{"formula": "body-centered cubic V", "case": "under uniaxial strain of +0.75% in the [111] direction", "lab value": "unstrained V (Im-3m): volume 13.89 Å³/atom (diffraction)", "xc": "MEAM (force field)", "mean atomic volume [Å3/atom]": 13.5}
{"formula": "Al5 As1 Ga1 N5", "sg": "P1", "case": "biaxially strained by -1.2% in the (001) plane", "xc": "HSE06", "electron effective mass [mₑ]": 0.27}
{"formula": "Cd1 N1 Rh1 Sr2", "sg": "P4/mmm", "case": "under uniaxial strain of -2% in the [001] direction", "xc": "PBEsol", "DOS near E_F (about ±0.2 eV) [states/eV per atom]": 0.398, "E(ε) − E(0) [meV per atom]": 7.269, "σ (uniaxial, tension positive) [GPa]": -5.149}
{"formula": "Ge1 Ir3 La4", "sg": "Pmm2", "case": "at a pressure of 4.5 GPa", "xc": "r2SCAN", "mean atomic volume [Å3/atom]": 23.6}
{"formula": "Al3 Cu2 Pd1", "sg": "P4/mmm", "case": "biaxially strained by -1.6% in the (001) plane", "xc": "r2SCAN", "DOS near E_F (about ±0.2 eV) [states/eV per atom]": 0.200, "mean in-plane stress σ_∥ (positive = tensile) [GPa]": -0.080}
{"formula": "ordered Ge0.6Si0.4", "sg": "Imma", "xc": "SevenNet-0 (machine-learned potential)", "mean atomic volume [Å3/atom]": 22.1}
{"formula": "Ba3 Cu6 Ge2 Si1", "sg": "C2/m", "case": "biaxially strained by +1.5% in the (001) plane", "xc": "r2SCAN", "longest Ba–X distance (X = first-shell neighbor) [Å]": 3.744, "ε_⊥ (normal to the (001) plane) [%]": -0.558}
{"formula": "W3TaS2Se4Te2", "sg": "P3m1", "xc": "vdW-DF2", "DOS near E_F (about ±0.4 eV) [states/eV per atom]": 0.214}
{"formula": "H3 O4 P1", "sg": "Cm", "xc": "r²SCAN+D3(BJ)", "remark": "doubtful", "directional harmonic mean hole mass ⟨1/m_h*⟩⁻¹ [mₑ]": 3.163}
{"formula": "Ge2 Mn2 U1", "sg": "I4/mmm", "case": "biaxially strained by +1.2% in the (001) plane", "lab value": "unstrained Ge2 Mn2 U1 (I4/mmm): volume 17.12 Å³/atom (diffraction)", "xc": "MACE-MPA-0 (machine-learned potential)", "mean atomic volume [Å3/atom]": 16.7}
{"formula": "ordered Si0.5Sn0.5", "sg": "P6_3mc", "xc": "PET-OMAD-S (machine-learned potential)", "lowest optical-branch frequency at the BZ center (negative for an imaginary mode) [cm-1]": 47.03}
{"formula": "ordered BaCaHgAs0.5P0.5Bi", "sg": "Cm", "xc": "MACE-MPA-0+D3(BJ) (machine-learned potential)", "VRH shear modulus G [GPa]": 20.78, "E_VRH [GPa]": 53.42, "Hill-averaged Poisson ratio": 0.285, "longitudinal sound velocity v_l (polycrystalline) [km/s]": 3.133, "polycrystalline shear wave velocity [km/s]": 1.717, "θ_D from elastic constants [K]": 183.1}
{"formula": "Cd1 Pb3 Se4", "sg": "I4/mmm", "xc": "PBEsol", "formation energy [eV per atom]": -0.50}
{"formula": "Al1 Mn1 Ru1 Ti1", "sg": "F-43m", "case": "noncoplanar tetrahedral spin state", "xc": "PBEsol", "net magnetization [μB per atom]": 0.00}
{"formula": "C16H6S6", "sg": "C2/c", "case": "at a pressure of 2 GPa", "xc": "r²SCAN+D4", "directional harmonic mean hole mass ⟨1/m_h*⟩⁻¹ [mₑ]": 1.031}
{"formula": "C8H8N4O2", "sg": "P2_1/c", "case": "at a pressure of 1 GPa", "xc": "DD-RSH-CAM", "calculated energy band gap [eV]": 7.33}
{"formula": "ScTe", "sg": "P63/mmc", "case": "+1.5% biaxial strain in the (10-10) plane", "lab value": "unstrained ScTe (P63/mmc): volume 24.71 Å³/atom (293 K, diffraction)", "xc": "MACE-MPA-0 (machine-learned potential)", "mean atomic volume [Å3/atom]": 25.8}
{"formula": "Hg1 Mg2 S2 Te1", "sg": "P3m1", "case": "under uniaxial strain of +1% in the [0001] direction", "xc": "vdW-DF3-opt1", "E(ε) − E(0) [meV per atom]": 0.409, "σ (uniaxial, tension positive) [GPa]": 0.565}
{"formula": "B1 Fe1 Y1", "sg": "P4/nmm", "case": "at a pressure of 8 GPa", "xc": "rMS-RPBEl", "remark": "doubtful: it relaxed to a cell whose proportions differ from the given one's by over 8%", "mean atomic volume [Å3/atom]": 14.7}
{"formula": "Cr10 Re1 W1", "sg": "P-1", "case": "biaxially strained by +2% in the (001) plane", "xc": "PET-OMat-S (machine-learned potential)", "mean atomic volume [Å3/atom]": 12.6}
{"formula": "ordered In0.4Ga0.2Al0.4P", "sg": "I-4m2", "xc": "MACE-MPA-0 (machine-learned potential)", "VRH shear modulus G [GPa]": 38.68, "E_VRH [GPa]": 100.5, "C11 [GPa]": 144.1, "C12 [GPa]": 41.09, "C13 [GPa]": 66.30, "C33 [GPa]": 112.4}
{"formula": "cassiterite (SnO2)", "xc": "PBEsol", "relative energy vs. the P1 polymorph [meV per atom]": -451.9}
{"formula": "Al2 Co6 Fe3 In1", "sg": "Immm", "case": "under uniaxial strain of -0.75% in the [100] direction", "xc": "PBEsol+DMFT", "highest long-lived on-site d-electron moment in the paramagnetic (PM) phase [Bohr magnetons]": 2.558, "highest instantaneous on-site magnetic moment of the d electrons [Bohr magnetons]": 2.767}
{"formula": "Hg1 V1", "sg": "R-3m", "xc": "AM05", "remark": "not the ground state", "formation energy [eV per atom]": 0.46}
{"formula": "Co5 Ge4 Ni1", "sg": "Pm", "xc": "HSE06", "calculated energy band gap [eV]": 0.00}
{"formula": "Ta3Ti2W3", "sg": "Immm", "case": "+1.6% uniaxial strain along [001]", "xc": "r2SCAN", "longest W–X distance (X = first-shell neighbor) [Å]": 2.833, "⟨ε_⊥⟩ [%]": -0.485}
{"formula": "Co2 Fe1 Rh1", "sg": "I4/mmm", "xc": "PBEsol", "formation energy [eV per atom]": 0.06}
{"formula": "Al1 K1 Se2", "sg": "I4/mcm", "case": "under biaxial strain of +2.4% in the (001) plane, other dimensions fixed", "xc": "PBEsol+D3(BJ)", "E(ε) − E(0) [meV per atom]": 5.005, "mean in-plane stress σ_∥ (positive = tensile) [GPa]": 1.551}
{"formula": "O2 Se2 Sr2 Zr1", "sg": "I4/mmm", "xc": "CAM-B3LYP", "calculated smallest valence-to-conduction band gap at the same k-point [eV]": 5.608, "median optical transition energy E_med [eV]": 10.26}
{"formula": "C2 F6 Se1", "sg": "P2_1/m", "case": "at a pressure of 4.5 GPa", "xc": "HSE06+D3", "calculated energy band gap [eV]": 4.42}
{"formula": "Cr3Co4Sn2", "sg": "P-3m1", "xc": "PET-OMat-S (machine-learned potential)", "remark": "not the ground state", "C44 [GPa]": 51.53, "Hill-averaged Poisson ratio": 0.337, "longitudinal sound velocity v_l (polycrystalline) [km/s]": 5.245, "polycrystalline shear wave velocity [km/s]": 2.600, "θ_D from elastic constants [K]": 365.2}
{"formula": "V2CSb", "sg": "P63/mmc", "xc": "HSE06", "formation energy [eV per atom]": -0.38}